## LiIrGa2 (space group I4/mmm), under +1.5% of biaxial strain in the (001) plane
LDA results
D(E) averaged from about 0.4 eV below to about 0.4 eV above E$_F$: 0.377 states/eV per atom

## K5Cl4I (space group C2/m), neutral K interstitial, 30-atom cell
PBEsol results
remark: doubtful: the moment doesn't fit the electron count, so bands are partly filled on this k-mesh
calculated width of the largest electronic gap close to E$_F$: 3.199 eV
calculated HOMO-LUMO energy gap ΔE$_{HL}$: 0.000 eV

## Al$_4$Ni (space group I4/m)
MEAM (force field) results
mean atomic volume: 14.4 Å^3/atom

## ordered LiCl$_{0.75}$Br$_{0.25}$ (space group Cmmm), Se incorporated on the Br sublattice, 1 in 4
PET-OMat-S (machine-learned potential) results
substitution energy: 2.37 eV

## O$_2$SZn$_3$ (100) (space group Imm2), 5.2 Å film
HSE06@PBE results
CBM depth below vacuum: 3.90 eV

## sanmartinite (zinc tungstate), (001) surface, 10.0 Å film
RPBE results
ionisation energy: 7.62 eV

## Cd (cadmium) (space group I4/mmm), (110) surface, 13.6 Å film
r²SCAN+rVV10 results
D(E) averaged from about 0.2 eV below to about 0.2 eV above E$_F$: 0.295 states/eV per atom

## CaCl$_6$Rb$_2$Sn (space group R3), Ba incorporated on the Rb sublattice (site 1 of 2), 1 in 6
PBEsol results
total spin moment m$_s$ of the cell: 1 Bohr magnetons
highest spin magnetic moment among all atomic sites: 0.241 Bohr magnetons

## ordered Ge$_{0.5}$Si$_{0.5}$O$_2$ (001) (space group P-42$_1$m), 5.6 Å film
HSE06@PBE results
CBM depth below vacuum: 4.73 eV

## In2GaAs3 (space group Imm2), (100) surface, 6.4 Å film
PBEsol results
ionisation energy: 4.92 eV

## NaLaSn2O6 (space group Amm2)
SevenNet-l3i5 (machine-learned potential) results
mean atomic volume: 13.6 Å^3/atom

## epsilon-TiH2 (space group I4/mmm), neutral Ti vacancy, under +1.6% of biaxial strain in the (001) plane, 24-atom cell
r²SCAN results
remark: doubtful: the average over energy may be far from the value at the Fermi level itself, and can even change the other way
D(E) averaged from about 0.4 eV below to about 0.4 eV above E$_F$: 0.289 states/eV per atom

## C$_{10}$Si$_8$SnTi (space group R3m)
PBEsol results
highest zone-center phonon frequency of the computed cell: 930.9 1/cm

## layered lithium cobalt oxide (11-20) (space group R-3m), 5.7 Å film
PBEsol results
WF: 4.41 eV
measured: LiCoO2 (R-3m): work function = 4.36 eV (p-type)

## BiTaTe4 (space group Pmn21)
PBEsol results
ΔE$_f$: -0.17 eV atom⁻¹

## InScSe$_3$ (space group P3m1), isolated sheet, 3 layers
PBE+D3(BJ) results
cleavage energy E$_{cl}$: 0.57 J m-2

## CoGa$_5$Y (space group P4/mmm), Ni incorporated on the Co sublattice, 1 in 4
LDA results
D(E) averaged from about 0.4 eV below to about 0.4 eV above E$_F$: 0.359 states/eV per atom

## ordered Mg$_{0.5}$Cd$_{0.5}$I$_2$ (space group C2/m)
PBE+D3(BJ) results
average spacing between adjacent layers: 6.833 angstrom

## AgAl$_2$Co (110) (space group P4/mmm), 6.0 Å film
LDA results
remark: doubtful
WF: 4.97 eV

## Al$_5$Cu$_3$Ru$_2$ (space group C2/m)
MACE-MPA-0 (machine-learned potential) results
mean atomic volume: 13.3 Å^3/atom

## O$_4$TiW (space group Pmma)
PBEsol results
mean atomic volume: 11.2 Å^3/atom

## C$_2$CoMg$_2$Ni$_4$Rh (space group I4/mmm)
PBEsol results
ΔE$_f$: -0.18 eV atom⁻¹

## ordered In$_{0.6}$Ga$_{0.4}$As$_{0.4}$Sb$_{0.6}$ (space group Cm)
PBEsol results
unit-cell parameter a: 14.55 angstrom
cell parameter along the b axis: 4.351 angstrom
c: 10.72 angstrom

## A15 SnTa$_3$
PBEsol results
mean atomic volume: 18.2 Å^3/atom
measured: volume = 18.36 Å³/atom (diffraction)